Calculated properties

We ran DFT-r2SCAN on tetragonal molybdenum monoboride (+1% uniaxial strain along [001]) and found that its volume is 10.3 Å³ per atom. As measured, unstrained MoB (I41/amd) has a volume of 10.23 Å³/atom (diffraction).

When AgInVF₆ (F4̄3m) is calculated with DFT-PBEsol, the volume is 16.8 Å³ per atom.